Calculated properties

barium yttrium oxide (BaY2O4) (space group Pnma)
functional: hybrid DFT (HSE06)
calculated band gap: 4.86 eV

BiLiYb (space group Pnma)
functional: r2SCAN+rVV10
calculated band gap: 0.00 eV

fluorite-type LuH2 (space group Fm-3m)
functional: DFT (r2SCAN)
calculated band gap: 0.00 eV
experiment: band gap 0 eV (cubic fluorite, metallic, no gap)

Ag8Cd3Zn12Ga8SnS32 (space group P1)
functional: HSEsol
calculated band gap: 1.90 eV

Ba3OSb2 (space group Pbam)
functional: hybrid DFT (HSE06)
calculated band gap: 0.95 eV

C48Cr47Mo (space group P-62m)
functional: DFT (r2SCAN)
calculated band gap: 0.00 eV

CaO6Sr2W (space group I4/m)
functional: hybrid DFT (HSE06)
calculated band gap: 4.60 eV
experiment: CaO6Sr2W (double perovskite, P21/c): band gap 3.51 eV (powder, optical gap quoted from earlier work)

hafnium dioxide (HfO2) (space group P-43m), spin-restricted
functional: r2SCAN0
calculated band gap: 7.19 eV
experiment: HfO2 (monoclinic, P21/c): band gap 5.8 eV

Hg3Mg8ReS12 (space group P1)
functional: hybrid DFT (HSE06)
calculated band gap: 1.43 eV

tetragonal barium magnesium disilicate
functional: DD-r2SCANH with spin-orbit coupling
calculated band gap: 8.21 eV
experiment: Ba2MgSi2O7 (phase not stated): band gap 7.44 eV (approximate, host of Eu-doped phosphor, photoluminescence excitation)

B3ErLi6O9 (space group P2_1/c)
functional: hybrid DFT (HSE06)
remark: 4f levels left out
calculated band gap: 6.61 eV

Hg2Mg3Se5 (space group Cmc2_1)
functional: r2SCAN+rVV10
calculated band gap: 1.57 eV

Ag2HgSiTe4 (space group I-42m), start: r²SCAN
functional: GW (G0W0@r2SCAN)
calculated band gap: 0.79 eV

Li2SiTe3 (space group Cc)
functional: hybrid DFT (HSE06)
calculated band gap: 2.31 eV

barium manganate (BaMnO4) (space group Pnma)
functional: hybrid DFT (HSE06)
calculated band gap: 1.76 eV

AgAlGeSe4 (space group I-4)
functional: DD-RSH-CAM with spin-orbit coupling
calculated band gap: 2.76 eV
experiment: AgAlGeSe4 (phase not stated): optical gap 2.02 eV (298 K)